DFT results

SrBa2Cl6 (Immm, No. 71), lanthanum-on-strontium substitution (La_Sr), 1 of 4 replaced by HISS → calculated maximum gap around the Fermi energy 5.913 eV, calculated energy gap between occupied and unoccupied states 1.278 eV, total magnetic moment per cell 1 μB, largest atomic spin magnetic moment 0.479 μB
AlGa2BN4 (P-42m, No. 111) by HSE06 → calculated maximum gap around the Fermi energy 4.289 eV, calculated energy gap between occupied and unoccupied states 4.289 eV
BSeS (P-1, No. 2) by rVV10 → calculated maximum gap around the Fermi energy 1.416 eV, calculated energy gap between occupied and unoccupied states 1.416 eV
Ga2Se2Te (I41md, No. 109), titanium-on-gallium substitution (Ti_Ga), 1 of 16 replaced by HISS (remark: doubtful) → calculated maximum gap around the Fermi energy 2.561 eV
SnAg2SSe2 (Cm, No. 8), magnesium-on-silver substitution (Mg_Ag), 1 of 12 replaced by HSE06 → calculated maximum gap around the Fermi energy 0.710 eV, calculated energy gap between occupied and unoccupied states 0.000 eV
CdS (R3m, No. 160) by EV93 → calculated maximum gap around the Fermi energy 1.865 eV, calculated energy gap between occupied and unoccupied states 1.865 eV; vs expt.: CdS (P63mc): band gap = 2.4 eV (bulk)
SnAgCsCl6 (P312, No. 149), neutral xenon interstitial (Xe_i), 27-atom host supercell by PBEsol → calculated maximum gap around the Fermi energy 1.988 eV, calculated energy gap between occupied and unoccupied states 1.988 eV
LaBSiO5 (P31, No. 144), neutral silicon self-interstitial (Si_i), 24-atom host supercell by LAK → calculated maximum gap around the Fermi energy 2.881 eV, calculated energy gap between occupied and unoccupied states 2.881 eV
Ag2ThRb2Se4 (C2/m, No. 12), neutral selenium on the silver site (Se_Ag), 27-atom host supercell by r2SCAN → calculated maximum gap around the Fermi energy 1.623 eV, calculated energy gap between occupied and unoccupied states 0.000 eV
TiFe3Bi3PbO12 (P1, No. 1), neutral vacant oxygen site (Va_O) (site 11 of 12), 40-atom host supercell by N12-SX (remark: not the ground state) → calculated maximum gap around the Fermi energy 2.009 eV, calculated energy gap between occupied and unoccupied states 2.009 eV, total magnetic moment per cell 28 μB, largest atomic spin magnetic moment 4.053 μB
MgO, rhenium-on-magnesium substitution (Re_Mg), 1 of 27 replaced by r2SCAN → calculated maximum gap around the Fermi energy 3.396 eV, calculated energy gap between occupied and unoccupied states 0.000 eV; vs expt.: undoped MgO (Fm-3m): band gap = 7.8 eV
Zn8S7Se (P-4m2, No. 115), indium-on-zinc substitution (In_Zn) (site 3 of 4), x_In = 6.25% by LDA (remark: doubtful: the moment doesn't fit the electron count, so bands are partly filled on this k-mesh) → calculated maximum gap around the Fermi energy 1.165 eV, calculated energy gap between occupied and unoccupied states 0.000 eV